First-principles data

PBE+D3(BJ) predicts that NaCl-type InSe has a formation energy of -0.45 eV per atom. As measured, InSe (rhombohedral, R3m) has a formation enthalpy of -118 kJ/mol (298 K).
DFT (PBE) gives ordered K0.8Na0.2Cl (R-3m) (+2.4% biaxial strain parallel to (0001), zero out-of-plane strain) an energy relative to the unstrained cell of 3.924 meV/atom and a mean in-plane stress, positive in tension of 0.842 GPa.
r2SCAN meta-GGA gives TlBr (F-43m) (on the lattice of TlCl) a hole mass (harmonic mean over directions) of 1.182 m_e. Measurements on unstrained TlBr (cubic, Pm-3m) find a hole mass of 0.7 m_e (polaron).
DFT-LDA gives orthorhombic GeSe ((100) biaxial strain, ε = -3%) an energy relative to the unstrained cell of 14.25 meV/atom and a mean in-plane stress, positive in tension of -3.761 GPa.
vdW-DF-cx+U predicts that Cd4Zn2S5Te (P3m1) has a mean electron effective mass of 0.11 electron masses.
r2SCAN meta-GGA gives cubic CsGeI3 (Pm-3m) a formation energy of -1.07 eV per atom.
DFT (PBEsol) predicts that Ti2CoCu (P4/mmm) (+2.25% [100]/[001] shear strain) (remark: doubtful) has a net magnetic moment of 0.09 μB per atom.
r2SCAN meta-GGA predicts that HfSn2GeO8 (Cmm2) has a formation energy of -2.34 eV per atom.
r2SCAN meta-GGA gives Ca2SbTaO6 (P4/mmm) a formation energy of -2.49 eV per atom.
DFT (PBEsol) predicts that LiCu3Al4O8 (C2) has a lattice constant a of 7.450 Å, a lattice constant b of 7.562 Å, a lattice constant c of 6.394 Å, a density of 3.997 g/cm³, a mean distance to the nearest neighbour of 1.804 Å and a β of the conventional cell of 90.09 °.
DFT (PBEsol) gives BaSnO2 (P4mm) a mean electron effective mass of 0.42 electron masses.
DFT (PBEsol) gives NiAuSn2 (P-3m1) (on the lattice of PtAuSn2) a density of states within about 0.2 eV of the Fermi level of 0.519 states/eV per atom and a mean Fermi velocity of 6.627 10⁵ m/s.
PET-OMat-S (machine-learned potential) gives MnCoPt2 (Pmmm) a volume of 13.0 Å³ per atom.
SevenNet-0 (machine-learned potential) gives Sr3Ru2O7 (I4/mmm) (-3% [110] uniaxial strain) an energy relative to the unstrained cell of 4.649 meV/atom and a uniaxial stress, positive in tension of -3.700 GPa.
DFT (PBE) gives tetragonal CsO2 (under 1.5 GPa) a density of states within about 0.2 eV of the Fermi level of 2.160 states/eV per atom, a mean Fermi velocity of 0.919 10⁵ m/s, a Drude plasma energy (mean over directions) of 1.794 eV, a Drude plasma energy (in the basal plane) of 1.372 eV, a Drude plasma energy (along c) of 2.426 eV and a resistivity times mean free path, ρλ (mean over directions) of 14.26 10⁻¹⁶ Ω m².
PET-MAD-S 1.6 (machine-learned potential) gives ZnSiCl6 (P3) a highest zone-centre vibration of the computed cell of 575.9 cm⁻¹ and an energy relative to the R-3 order of -0.799 meV/atom.
PET-MAD-S 1.6 (machine-learned potential) predicts that Pb4SnTe5 (I4/mmm) (remark: without LO-TO splitting) has a highest zone-center phonon frequency of 115 cm⁻¹.
PET-MAD-S 1.6 (machine-learned potential) predicts that CrPb2O5 (C2/m) (+1.6% uniaxial strain along [100]) has an energy relative to the unstrained cell of 0.845 meV/atom and a uniaxial stress, positive in tension of 1.046 GPa.
DFT (PBEsol) gives GaAl3N4 (P-4m2) a volume of 10.7 Å³ per atom.
MS2 gives an ultrathin sheet of GeC an ionization potential of 4.93 eV.
DFT (PBEsol) gives SrTl (Pm-3m) (on the lattice of SrHg) (remark: without LO-TO splitting) a highest zone-center phonon frequency of 105 cm⁻¹.
GFN1-xTB (tight binding) predicts that AlB5N6 (R3) (under 4 GPa) has a hole mass (harmonic mean over directions) of 1.044 m_e.
r2SCAN meta-GGA gives cuprite (Cu2O) a calculated smallest direct gap of 0.824 eV. As measured, it has a band gap of 2.1 eV (direct).
DFT (PBE) predicts that YGe2TaO6 (Fm-3m) (remark: doubtful: it includes the strain energy of another functional's geometry) has a formation energy of -1.89 eV per atom.
r2SCAN meta-GGA predicts that L12 HfIr3 has a density of 20.47 g/cm³, a lattice constant a of 3.942 Å and a mean distance from the Ir site to its 12 nearest neighbours of 2.788 Å. In experiments on it, a = 3.926 Å (diffraction).
DFT (PBE) gives PbSnSe2 (R-3m) a lowest optical phonon at the zone centre (negative if imaginary) of -38.98 cm⁻¹.
PBE+D3(BJ) gives Ga2AlAs3 (Cm) (Cm order with 44% unlike pairs) (remark: doubtful: it includes the strain energy of another functional's geometry) a formation energy of -0.34 eV per atom.
DFT (PBEsol) predicts that AgCrS2 (R3m) has a lattice constant a of 3.476 Å, a lattice constant c of 20.00 Å, a density of 5.334 g/cm³ and a mean distance to the nearest neighbour of 2.374 Å. Measurements on AgCrS2 (R3m) find a = 3.487 Å.
DFT (PBE) predicts that ZrPCl (P3m1) (-2.4% biaxial strain in the (0001) plane) has a calculated smallest direct gap of 1.649 eV.
DFT (PBE) gives SrAl2HfO6 (Imm2) a mean electron effective mass of 1.20 electron masses.
SevenNet-0 (machine-learned potential) gives Fe3Si (Fm-3m) a lowest optical phonon at the zone centre (negative if imaginary) of 179.7 cm⁻¹.
DFT (PBEsol) gives Nb2V2CN3 (Cm) (-2% uniaxial strain along [001]) a density of states within about 0.2 eV of the Fermi level of 0.456 states/eV per atom.